Calculated properties

When cubic gallium tantalate (F-43m) is calculated with PBEsol, the mean atomic volume is 25 Å³/atom. When ZrAl2Ga (P4/mmm) is calculated with PBEsol, the mean atomic volume is 17 Å³/atom. When orthorhombic intermetallic BeTa (Cmcm) is calculated with r2SCAN, the mean atomic volume is 13 Å³/atom. We ran PBEsol on SrCdIn (C2/m) and found that its mean atomic volume is 28 Å³/atom. When Y3Zn2In (P4/mmm) is calculated with LDA, the mean atomic volume is 22 Å³/atom. When rhombohedral hafnium mercury telluride HfHgTe2 (R-3m) is calculated with PET-OMAD-S (machine-learned potential), the mean atomic volume is 34 Å³/atom. We ran vdW-DF on cubic lithium mercury selenide Li2HgSe (Fm-3m) and found that its mean atomic volume is 20 Å³/atom. We ran PET-MAD-S 1.6 (machine-learned potential) on cubic intermetallic Nb3In (Pm-3n) and found that its mean atomic volume is 19 Å³/atom. In experiments on it, the volume is 18.64 Å³/atom (diffraction). When tetragonal Sb3Al2N5 (I-4m2) is calculated with PBEsol, the mean atomic volume is 15 Å³/atom. When monoclinic sodium hydrogen sulfide (C2) is calculated with PET-OMAD-S (machine-learned potential), the mean atomic volume is 22 Å³/atom. When C40 VSi2 (P6222) (-2.4% uniaxial strain along [11-20]) is calculated with LDA, the mean atomic volume is 12 Å³/atom. In the lab, unstrained VSi2 (P6422) shows a volume of 12.82 Å³/atom (diffraction). We ran LDA on monoclinic GaCl2I (C2/m) (remark: doubtful: it relaxed to a cell whose proportions differ from the given one's by over 8%) and found that its mean atomic volume is 31 Å³/atom. When alpha-arsenic selenide is calculated with HSE06+D3(BJ), the mean atomic volume is 24 Å³/atom. Measurements on it find a volume of 25.62 Å³/atom (diffraction). When trigonal Hf2Zr2S3Se5 (P3m1) (-1.5% biaxial strain in the (0001) plane) is calculated with r²SCAN+D3(BJ), the mean atomic volume is 24 Å³/atom. When hexagonal intermetallic LaRu2Ga3 (P6/mmm) is calculated with PBEsol, the mean atomic volume is 17 Å³/atom. We ran r2SCAN on orthorhombic tellurium dioxide (Fdd2) (remark: doubtful: it relaxed to a cell whose proportions differ from the given one's by over 8%) and found that its mean atomic volume is 16 Å³/atom. Experiment gives TeO2 (P41212) a volume of 14.66 Å³/atom (diffraction).